{"compound": "CaRuSi2", "space_group": "P21/m", "method": "r²SCAN", "volume [Å³ per atom]": 18.1}
{"compound": "triclinic C13H12CuN2O8", "space_group": "P-1", "method": "r2SCAN+rVV10", "volume [Å³ per atom]": 9.4}
{"compound": "tetragonal Cs2F5KORu", "space_group": "I4mm", "method": "r²SCAN", "volume [Å³ per atom]": 18.8}
{"compound": "hexagonal Ga2Se3", "space_group": "P6122", "method": "r2SCAN+rVV10", "volume [Å³ per atom]": 24.8, "experiment": "Ga2Se3 (Cc): volume 24.56 Å³/atom (diffraction)"}
{"compound": "rhombohedral Ag2BaMg", "space_group": "R-3m", "method": "r²SCAN", "volume [Å³ per atom]": 28.6}
{"compound": "tetragonal Ag4Au5Mn", "space_group": "P4/mmm", "method": "r²SCAN", "volume [Å³ per atom]": 17.4}
{"compound": "trigonal CrITe", "space_group": "P3m1", "method": "r2SCAN+rVV10", "volume [Å³ per atom]": 29.5}
{"compound": "tetragonal Fe5Ti4Zr", "space_group": "P4/mmm", "method": "r²SCAN", "volume [Å³ per atom]": 14.2}
{"compound": "monoclinic As4Ni2Pd2Ti2Zr", "space_group": "Pm", "method": "r²SCAN", "volume [Å³ per atom]": 16.2}
{"compound": "orthorhombic C6H4Cl2N2NiS", "space_group": "Pmma", "method": "r2SCAN+rVV10", "volume [Å³ per atom]": 12.1, "experiment": "volume 12.47 Å³/atom (293 K, diffraction)"}
{"compound": "hexagonal Al12O19Sr", "space_group": "P63mc", "method": "r²SCAN", "volume [Å³ per atom]": 9.2}
{"compound": "rhombohedral Ag6Cl12Mn", "space_group": "R-3", "method": "r2SCAN+U+rVV10", "volume [Å³ per atom]": 22.6}
{"compound": "tetragonal FeMgPd2", "space_group": "P4/mmm", "method": "r²SCAN", "volume [Å³ per atom]": 14.9}
{"compound": "Na4LiBr5", "space_group": "R-3m", "method": "r2SCAN+rVV10", "volume [Å³ per atom]": 24.5}
{"compound": "hexagonal N2SiSnTi4", "space_group": "P-6m2", "method": "r²SCAN", "volume [Å³ per atom]": 13.3}
{"compound": "La6IrGa2", "space_group": "Amm2", "method": "r²SCAN", "volume [Å³ per atom]": 29.3}
{"compound": "tetragonal BrI4K4Rb", "space_group": "I4/m", "method": "r2SCAN+rVV10", "volume [Å³ per atom]": 42.5}
{"compound": "WAl5", "space_group": "R-3c", "method": "r²SCAN", "volume [Å³ per atom]": 15.1}
{"compound": "tetragonal LiO4PrTi", "space_group": "P4/nmm", "method": "r²SCAN", "volume [Å³ per atom]": 12.1}
{"compound": "monoclinic Ag2CuSc8", "space_group": "C2/m", "method": "r²SCAN", "volume [Å³ per atom]": 21.7}
{"compound": "monoclinic C16H14F3N5O", "space_group": "P21", "method": "r2SCAN+rVV10", "volume [Å³ per atom]": 9.5}
{"compound": "orthorhombic CO5Tb2", "space_group": "Cmcm", "method": "r²SCAN", "volume [Å³ per atom]": 12.2}
{"compound": "tetragonal Ga3HfPt4Y2", "space_group": "P-4m2", "method": "r²SCAN", "volume [Å³ per atom]": 18.9}
{"compound": "orthorhombic Hf2PtRh5", "space_group": "Pbam", "method": "r²SCAN", "volume [Å³ per atom]": 15.2}